Simulation summary

r2SCAN predicts that PbZn₃Te₄ (space group I-42m, no. 121) has a softest optical mode frequency at q = 0 (negative if unstable) of 32.64 1/cm.
HSE06+D3(BJ) predicts that Nb₃VSe₈ (space group P-6m2, no. 187) has a V/N of 20.1 A^3/atom.
MACE-MPA-0 (machine-learned potential) predicts that TaW₂Ti₄Nb₂ (space group C2/m, no. 12) has a formation energy of 0.01 eV/atom.
HSE06 predicts that Ruddlesden-Popper strontium orthotitanate ([110]–[001] shear strain: +1.5%) has a theoretical Eg (direct) of 3.721 eV, an E(ε) − E(0) of 0.714 meV atom⁻¹ and a shear stress τ of 1.118 GPa.
PBEsol predicts that CsInVCl₆ (space group P312, no. 149) (moments aligned in the same direction) has a maximum atom-resolved spin moment of 2.458 Bohr magnetons.
r2SCAN predicts that SrCa₂Cu₉ (space group R-3m, no. 166) (ε_biax = -3% in the (0001) plane) has a near-Fermi-level density of states (DOS, window half-width ≈ 0.4 eV) of 0.422 states/eV per atom, an E(ε) − E(0) of 11.53 meV atom⁻¹ and a mean in-plane stress σ∥ (positive = tensile) of -3.545 GPa.
MS-PBEl gives Ti5Hf (space group Amm2) (remark: doubtful: it includes the strain energy of another functional's geometry) a formation energy of 0.02 eV/atom.
LDA gives Ba2Sr2Se3Te (space group I4/mmm) a CBM effective mass of 0.35 m_0.
PBEsol gives Ag₂Bi₂ZrO₄Se₂ (space group I4/mmm, no. 139) (ε_biax = +0.75% in the (001) plane) a direction-averaged hole mass mh (harmonic mean) of 0.559 m_0, a median photon energy hν for optical transitions of 3.896 eV, an E(ε) − E(0) of 1.322 meV atom⁻¹ and a mean in-plane stress σ∥ (positive = tensile) of 1.909 GPa.
HSE06 gives NbTa₄Mo (space group C2/m, no. 12) a V/N of 17.6 A^3/atom.
AM05 gives TiFeN (space group P4/nmm, no. 129) (↑↓↑↓ spin order) a near-Fermi-level density of states (DOS, window half-width ≈ 0.4 eV) of 0.992 states/eV per atom, a maximum atom-resolved spin moment of 1.225 Bohr magnetons and a ΔE vs. the FM-start solution of 229.1 meV per Fe atom.
GW (G0W0@PBEsol) predicts that SnGeSe₂ (space group Pmn2₁, no. 31) (-0.5% [100] uniaxial strain) has a theoretical Eg (direct) of 1.242 eV.
HSE06+D3(BJ) predicts that H₄Hg₂N₂BrCl (space group Pmm2, no. 25) (remark: doubtful: it includes the strain energy of another functional's geometry) has a formation energy of -0.42 eV/atom.
r2SCAN predicts that Ti₅Te₄ (space group I4/m, no. 87) has a V/N of 21.7 A^3/atom. Measurements on it find a volume of 21.65 Å³/atom (diffraction).
OFR2 predicts that NbMo₃CN₃ (space group P3m1, no. 156) has a near-Fermi-level density of states (DOS, window half-width ≈ 0.2 eV) of 0.332 states/eV per atom.
r2SCAN gives cubic perovskite barium titanate (remark: without LO-TO splitting) a top zone-centre optical mode of 472 1/cm. Experiment gives BaTiO3 (tetragonal perovskite, P4mm) a highest zone-centre phonon of 520 cm⁻¹ (powder, 300 K, Raman spectroscopy).
LDA gives Re₄Se₅Te₃ (space group P3m1, no. 156) a near-Fermi-level density of states (DOS, window half-width ≈ 0.4 eV) of 0.879 states/eV per atom.
PET-OMAD-S+D3(BJ) (machine-learned potential) gives C₂H₆Cd (space group P2₁/c, no. 14) (at a pressure of 2 GPa) a softest optical mode frequency at q = 0 (negative if unstable) of 31.72 1/cm.
PBEsol predicts that YGaI₂Cl₂ (space group P-1, no. 2) (ε_biax = -1% in the (001) plane) has a theoretical Eg (direct) of 1.600 eV.
rVV10 predicts that PbFe4As10O22 (space group P-1) (-0.5% biaxial strain in the (001) plane) (remark: not the ground state) has a maximum atom-resolved spin moment of 3.921 Bohr magnetons, an E(ε) − E(0) of 0.159 meV atom⁻¹ and a mean in-plane stress σ∥ (positive = tensile) of -0.316 GPa.
PET-OMat-S (machine-learned potential) predicts that Sr2AgMg (space group P21/m) has a Hill-averaged shear modulus GH of 8.30 GPa, an E_Hill of 21.96 GPa, a Poisson's ratio from the Hill-averaged bulk and shear moduli of 0.323, a longitudinal sound velocity vl (polycrystalline) of 2.982 km/s, a polycrystalline transverse sound velocity of 1.526 km/s and an elastic Debye temperature θD of 154.4 K.
PBEsol gives europium(III) fluoride (space group P6₃/m, no. 176) a net magnetic moment μ of 1.50 μ_B/atom.
EAM (force field) gives Ta₅W₄Mo (space group P4/mmm, no. 123) a V/N of 16.8 A^3/atom.
LDA gives CuBC4N4 (space group P-43m) a theoretical bandgap of 3.28 eV.